Formula & Symmetry & System & Method & Volume [A^3/atom] & observed \\
\hline
Zr$_{3}$Si$_{3}$P$_{8}$ & #174 & 15 GPa & r2SCAN & 16.8 & - \\
ZnSnO$_{2}$ & #99 & - & r²SCAN+D3(BJ) & 16.7 & - \\
ordered MgPbSe$_{1.5}$Te$_{0.5}$ & #156 & - & r2SCAN & 34.2 & - \\
PtSe & #131 & - & LDA & 21.0 & - \\
CdZn4S4Te & R3m & +1% biaxial strain in the (0001) plane & PBE & 23.4 & - \\
TiNb$_{2}$CN$_{2}$ & #156 & uniaxially strained by +2.4% along [11-20] & r2SCAN & 10.6 & - \\
HfNbGe$_{2}$O$_{8}$ & #82 & - & PBE & 10.5 & - \\
α-cristobalite SiO2 & P41212 & - & SevenNet-0 (machine-learned potential) & 15.4 & volume 14.35 Å³/atom (diffraction) \\
RbPb$_{2}$PBr$_{2}$ & #187 & ε$_{biax}$ = -1% in the (0001) plane & RPBE & 35.0 & - \\
ordered CoGe$_{0.25}$Si$_{0.75}$ & #4 & - & PBEsol & 11.7 & - \\
Ca$_{3}$AsSb & #221 & - & rSCAN & 32.9 & - \\
AgCu$_{2}$Ga & #123 & ε$_{biax}$ = +3% in the (001) plane & PBEsol & 13.6 & - \\